crystal  space group  system  functional  remark  result  measured
Ti₂ZnSn  Pmmm, No. 47  (110) slab, 11.8 Å thick film  DFT (PBEsol)  -  average distance from each atom to its closest neighbor 2.774 Å; slab thickness d between the centres of the outermost atoms 10.28 Å; min. internuclear distance 2.702 Å  -
C11b WSi₂  -  (100) slab, 4.8 Å thick film  WC  doubtful: it includes the strain energy of another functional's geometry  E_surf 2.86 J m⁻²  -
Be2TaVB2  P-6m2  neutral B vacancy, 24-atom cell  DFT (PBEsol)  -  average nearest-neighbor outward relaxation at the defect site -0.086 Å; maximum host-atom displacement 0.099 Å  -
Mo2S3Se  Pm  sheet, 2 layers  r2SCAN meta-GGA  -  calculated direct band gap 1.409 eV  -
Sb2Te3  Immm  (010) surface, 9.4 Å film  DFT (PBEsol)  doubtful  density of states N(E) averaged over approximately E_F ± 0.2 eV 0.458 states/eV per atom  -
AlB₄As₅  R3m, No. 160  (11-20) slab, 3.5 Å thick film  DFT (PBEsol)  -  average distance from each atom to its closest neighbor 2.018 Å; slab thickness d between the centres of the outermost atoms 2.978 Å; min. internuclear distance 1.962 Å  -
half-Heusler LiZnP  -  neutral antisite P on the Zn sublattice (PZn), supercell of 24 atoms  HSEsol  -  calculated gap between the highest occupied and lowest unoccupied levels 0.000 eV  -
PdAuSn₈  C222, No. 21  -  PET-OMat-S (machine-learned potential)  -  G_VRH 15.60 GPa; isotropic Young's modulus in the Voigt–Reuss–Hill (VRH) scheme 42.39 GPa  -
W3Mo2C2P3  P3m1  Ta substituting for Mo (site 2 of 2), 16.7% Ta  rev-vdW-DF2  -  density of states N(E) averaged over approximately E_F ± 0.4 eV 0.349 states/eV per atom  -
ordered CdS₀.₅Se₀.₅  P3m1, No. 156  (11-20) slab, 8.6 Å thick film  DFT (PBEsol)  -  VBM depth below vacuum 5.92 eV  -
Pd₃Zn  P6₃/mmc, No. 194  -  DFT (PBE)  -  lattice parameter a 5.551 Å; lattice parameter c 4.505 Å  -
Hg2PI  R3m  -  PBE+D3(BJ)  doubtful  density of states N(E) averaged over approximately E_F ± 0.2 eV 0.058 states/eV per atom  -
ordered Hf₀.₅Zr₀.₅O₂  Pmmn, No. 59  (100) slab, 5.4 Å thick film  DFT (PBE)  -  VBM depth below vacuum 4.95 eV  -
ZrO₂  P4₂/nmc, No. 137  (100) slab, 5.4 Å thick film  DFT (PBEsol)  -  VBM depth below vacuum 4.97 eV  -
Cs₂Te  Pnma, No. 62  (001) slab, 11.4 Å thick film  DFT (PBEsol)  -  VBM depth below vacuum 3.02 eV  Cs2Te (Pnma): ionisation energy = 3.5 eV (photoemission threshold)
Li3P  P6/mmm  -  PET-OMAD-S+D3(BJ) (machine-learned potential)  -  volume 18.3 A^3/atom  Li3P (P63/mmc): volume = 14.63 Å³/atom (167 K, diffraction)